C5H10N7NaO2 (P-1): theory against experiment

Volume: lab: 9.58 Å³/atom (178 K, diffraction) | calculated: r²SCAN+rVV10 9.07 Å³/atom